Calculated properties

[DFT (PBE)] rutile germanium(IV) oxide [P4₂/mnm], +3% (001) biaxial strain: lattice parameter a = 4.621 Å, c = 2.861 Å, crystallographic density D_x = 5.688 g/cm³, ⟨d_NN⟩ = 1.893 Å, distance from germanium to the closest atom in its first coordination shell = 1.893 Å, d_max from Ge to its first coordination shell = 2.027 Å; vs lab value: unstrained GeO2 (rutile, P42/mnm): a = 4.394, c = 2.852 Å; unstrained GeO2 (tetragonal, P42/mnm): density = 6.24 g/cm³
[r2SCAN meta-GGA] LaRhAs [I41md], +3% uniaxial strain along [110]: lattice parameter a = 4.250 Å, c = 14.79 Å, crystallographic density D_x = 7.877 g/cm³, ⟨d_NN⟩ = 2.697 Å, distance from lanthanum to the closest atom in its first coordination shell = 3.177 Å, d_max from La to its first coordination shell = 3.319 Å; vs lab value: unstrained LaRhAs (I41md): a = 4.187, c = 14.95 Å (diffraction)
[DFT (PBEsol)] trigonal Co₁₁Pd₃ [P3m1], -1.2% (0001) biaxial strain: lattice parameter a = 2.526 Å, c = 28.67 Å, crystallographic density D_x = 10.14 g/cm³, ⟨d_NN⟩ = 2.434 Å, distance from cobalt to the closest atom in its first coordination shell = 2.391 Å, d_max from Co to its first coordination shell = 2.643 Å
[DFT (PBEsol)] hexagonal Na₂MgSn [P6₃/mmc]: lattice parameter a = 5.020 Å, c = 9.959 Å, crystallographic density D_x = 2.888 g/cm³, ⟨d_NN⟩ = 3.090 Å, distance from magnesium to the closest atom in its first coordination shell = 2.898 Å, d_max from Mg to its first coordination shell = 2.898 Å; vs lab value: a = 5.049, c = 10.095 Å (293 K, diffraction)
[DFT (PBE)] SrAl2ZrO6 [R32]: lattice parameter a = 5.311 Å, c = 12.93 Å, crystallographic density D_x = 5.186 g/cm³, ⟨d_NN⟩ = 1.976 Å
[r2SCAN meta-GGA] tetragonal SnPbZrNbO₆ [P4mm], P = 5 GPa: lattice parameter a = 4.056 Å, c = 8.311 Å, crystallographic density D_x = 7.359 g/cm³, ⟨d_NN⟩ = 2.080 Å, avg. NN distance at the Sn site (12 neighbors) = 2.880 Å
[DFT (PBE)] rhombohedral Ga₃Al₂Sb₅ [R3m], P = 6 GPa: lattice parameter a = 4.255 Å, c = 52.05 Å, crystallographic density D_x = 5.322 g/cm³, ⟨d_NN⟩ = 2.602 Å, distance from gallium to the closest atom in its first coordination shell = 2.597 Å, d_max from Ga to its first coordination shell = 2.604 Å
[rev-vdW-DF2] hexagonal SnZnS₂ [P-6m2], P = 0.5 GPa: lattice parameter a = 3.821 Å, c = 16.84 Å, crystallographic density D_x = 3.871 g/cm³, ⟨d_NN⟩ = 2.436 Å, distance from sulfur to the closest atom in its first coordination shell = 2.237 Å, d_max from S to its first coordination shell = 2.738 Å
[DFT (PBE)] tetragonal LiVO₂ [I4₁/amd], uniaxial strain ∥ [110]: +2.4%: lattice parameter a = 5.859 Å, c = 8.302 Å, crystallographic density D_x = 4.192 g/cm³, ⟨d_NN⟩ = 2.026 Å, distance from vanadium to the closest atom in its first coordination shell = 2.011 Å, d_max from V to its first coordination shell = 2.051 Å; vs lab value: unstrained LiVO2 (R-3m): density = 4.4 g/cm³
[PBE+D3(BJ)] trigonal Mo₄S₃Se₃Te₂ [P3m1], +0.8% (0001) biaxial strain: lattice parameter a = 3.302 Å, c = 25.37 Å, crystallographic density D_x = 6.740 g/cm³, ⟨d_NN⟩ = 2.515 Å, distance from sulfur to the closest atom in its first coordination shell = 2.428 Å, d_max from S to its first coordination shell = 2.438 Å
[r2SCAN meta-GGA] orthorhombic RuNiGe₂ [Pmc2₁], +2.4% (001) biaxial strain: lattice parameter a = 3.237 Å, length of lattice vector b = 6.342 Å, c = 5.623 Å, crystallographic density D_x = 8.777 g/cm³, ⟨d_NN⟩ = 2.403 Å, distance from nickel to the closest atom in its first coordination shell = 2.381 Å
[DFT (PBEsol)] cubic dipotassium hexabromoosmate (K₂OsBr₆) [Fm-3m]: lattice parameter a = 10.21 Å, crystallographic density D_x = 4.671 g/cm³, ⟨d_NN⟩ = 2.727 Å, distance from bromine to the closest atom in its first coordination shell = 2.475 Å, d_max from Br to its first coordination shell = 2.475 Å; vs lab value: a = 10.319 Å (single crystal, 250 K, single-crystal X-ray diffraction)
[DFT (PBEsol)] hexagonal InMnO₃ [P6₃/mmc], -2.4% (0001) biaxial strain (remark: not the ground state): lattice parameter a = 3.285 Å, c = 12.00 Å, crystallographic density D_x = 6.447 g/cm³, ⟨d_NN⟩ = 1.969 Å, distance from oxygen to the closest atom in its first coordination shell = 1.897 Å, d_max from O to its first coordination shell = 1.938 Å
[DFT (PBE)] orthorhombic Ba₂Sn [Pnma]: lattice parameter a = 8.836 Å, length of lattice vector b = 5.686 Å, c = 10.71 Å, crystallographic density D_x = 4.856 g/cm³, ⟨d_NN⟩ = 3.543 Å, distance from barium to the closest atom in its first coordination shell = 3.503 Å
[r2SCAN+D3(BJ)] Au5HBr4 [I4/mmm]: lattice parameter a = 11.47 Å, c = 4.077 Å, crystallographic density D_x = 8.082 g/cm³, ⟨d_NN⟩ = 2.236 Å
[DFT (PBEsol)] cubic cobalt monoaluminide (CoAl) [P2₁3]: lattice parameter a = 4.545 Å, crystallographic density D_x = 6.080 g/cm³, ⟨d_NN⟩ = 2.360 Å, distance from aluminum to the closest atom in its first coordination shell = 2.360 Å, d_max from Al to its first coordination shell = 2.812 Å; vs lab value: CoAl (Pm-3m): density = 6.1 g/cm³